First-principles data

According to HSE06@PBE, Ga3P2Sb (#119) has a calculated lowest direct bandgap of 1.179 eV. Experimentally, Ga3P2Sb (alloy, F-43m) has a band gap of 1.65 eV (film).
According to DFT (PBEsol), ScNi2Si2 (#139) has a density of states N(E) averaged over approximately EF ± 0.2 eV of 0.695 states/eV per atom, a Voigt–Reuss–Hill shear modulus of 64.64 GPa, an aggregate Young's modulus Y (VRH) of 170.4 GPa, an elastic stiffness c11 of 226.1 GPa, an elastic stiffness c12 of 85.88 GPa and an elastic stiffness c13 of 137.2 GPa.
At the DFT (PBEsol) level, GaBP2 (#156) shows a lattice constant a of 3.488 Å, a length of lattice vector c of 5.907 Å, a ρ of 3.801 g/cm³, a mean nearest-neighbour (NN) spacing of 2.074 Å, a minimum distance from P to its nearest neighbors of 1.974 Å and a maximum first-shell bond length around phosphorus of 2.332 Å.
At the PET-MAD-S 1.6 (machine-learned potential) level, w-BN (P63mc) shows a V/N of 5.9 Å³/atom. When BN (F-43m) is measured, the volume is 5.91 Å³/atom (diffraction).